At the DFT (PBE) level, ordered ScAl0.5Ga1.5 (R-3m) shows a calculated bandgap of 0.00 eV. Experimentally, bulk As2Ni (β, rammelsbergite, marcasite type, Pnnm) has a band gap of 0.05 eV (ceramic, thermal gap, approximate, from data at 400-500 K, resistivity vs temperature). According to DFT (PBEsol), a (111)-oriented surface of As2Ni (Fm-3m) (16.7 Å film) has a calculated bandgap of 0.00 eV. Measurements on bulk Zr (hexagonal, P63/mmc) find a band gap of 0 eV (a metal, no gap). At the DFT (PBEsol) level, the (10-10) surface of alpha-Zr (P63/mmc) (16.5 Å film) shows a calculated bandgap of 0.00 eV. According to r2SCAN meta-GGA, a (001)-oriented surface of AgO4Re scheelite (14.5 Å film) has a calculated bandgap of 2.47 eV. According to BLYP, a (100)-oriented surface of ordered Zr0.2Ti0.8N (C2/m) (8.8 Å film) has a calculated bandgap of 0.00 eV. According to DFT (PBEsol), a (100)-oriented surface of As2In5P2Sb (I-4m2) (6.5 Å film) (remark: doubtful: the gap is so narrow that the bands may be crossed or inverted) has a calculated bandgap of 0.10 eV. In experiments on bulk CdS (sphalerite, F-43m), the band gap is 2.42 eV (298 K). According to PBE0@PBE, a (110)-oriented surface of zinc-blende CdS (8.3 Å film) has a calculated bandgap of 3.34 eV. According to r2SCAN meta-GGA, hexagonal B2Re has a calculated bandgap of 0.00 eV. According to PBE+D3(BJ), S2Se (C2) has a calculated bandgap of 1.31 eV. According to WC, MnPdSi (P-62m) has a calculated bandgap of 0.00 eV. According to HSE06@PBE, a (100)-oriented surface of Al2As2GaSb (I-4m2) (4.2 Å film) has a calculated bandgap of 1.88 eV. In experiments on Si0.5Ge0.5 (alloy, amorphous), the optical gap is 1.43 eV (film, hydrogenated a-Si,Ge:H, about 50 at.% Ge, magnetron sputtered, Tauc plot). At the HSE06@PBE level, the (10-10) surface of wurtzite SiGe (P63mc) (10.2 Å film, hydrogen-capped) (remark: doubtful: the k-mesh, or the interpolation on it, may be too coarse) shows a calculated bandgap of 1.47 eV. According to r2SCAN meta-GGA, Al3As2InPSb (Amm2) has a calculated bandgap of 0.00 eV. At the DFT (PBEsol) level, a (010)-oriented surface of Ag2Al5Cu3 (C2/m) (8.3 Å film) shows a calculated bandgap of 0.00 eV. In the lab, TiO2 (phase not stated) shows a band gap of 3.0 eV (bulk). According to DFT (PBE), TiO2 (P42/nmc) has a calculated bandgap of 2.47 eV. In the lab, NaBiO3 (R-3) shows a band gap of 2.6 eV. According to HSE06 hybrid DFT, ilmenite NaBiO3 (R-3) has a calculated bandgap of 2.62 eV. According to DFT (PBE), a (110) film of InSb (about 11 Å thick, with As for the outermost Sb) has a calculated bandgap of 0.54 eV. According to r2SCAN meta-GGA, PtS2Se2Sn (Pm) has a calculated bandgap of 0.86 eV. According to HSE06 hybrid DFT, the (11-20) surface of InGa3As2Sb2 (P3m1) (10.7 Å film) has a calculated bandgap of 1.18 eV. Experiment gives bulk CNb (Fm-3m) a band gap of 0 eV (a metal, no gap). At the PW91 level, a (001)-oriented surface of rock-salt CNb (Fm-3m) (11.2 Å film) shows a calculated bandgap of 0.00 eV. At the DFT (PBE) level, a (11-20)-oriented surface of PbSb2Sn (R3m) (8.3 Å film) shows a calculated bandgap of 0.00 eV. According to PBE0, a (110)-oriented surface of ordered Ge0.5Si0.5O2 (I4_1md) (8.6 Å film) has a calculated bandgap of 5.71 eV. According to HSE06 hybrid DFT, matlockite-type FISr has a calculated bandgap of 5.47 eV. As measured, bulk Cu (Fm-3m) has a band gap of 0 eV (a metal, no gap). At the DFT (PBEsol) level, a (311)-oriented surface of fcc Cu (4.3 Å film) shows a calculated bandgap of 0.00 eV. According to HSE06@PBE, a (0001) film of Ga2O3 (about 9 Å thick, with Y for the outermost Ga) has a calculated bandgap of 2.79 eV. Measurements on bulk GeS0.5Se0.5 (alloy, Pnma) find a band gap of 1.28 eV (optical absorption). According to SCAN, a sheet of ordered GeS0.5Se0.5 (P2_1/m) (3 layers) has a calculated bandgap of 1.26 eV. Measurements on bulk LiO3Ta (R3c) find a band gap of 4.8 eV. According to HSE06@PBE, a (11-20)-oriented surface of ferroelectric LiO3Ta (10.3 Å film) has a calculated bandgap of 5.31 eV. At the HSE06 hybrid DFT level, Ge4SSnTe4 (R3m) shows a calculated bandgap of 0.67 eV. According to r2SCAN meta-GGA, Hf3Mo2N4Ti3 (C2) has a calculated bandgap of 0.00 eV. As measured, bulk CrBr3 (R-3) has an optical gap of 1.68 eV (4.2 K, optical absorption). According to DFT-LDA, a sheet of CrBr3 (R-3) (2 layers) has a calculated bandgap of 1.24 eV. As measured, bulk PbS (galena, Fm-3m) has a band gap of 0.4 eV. According to rSCAN, a (110)-oriented surface of galena (PbS) (10.6 Å film) has a calculated bandgap of 0.25 eV. At the HSE06@PBE level, the (001) surface of Na3SbS4 (I-43m) (17.8 Å film) shows a calculated bandgap of 3.10 eV.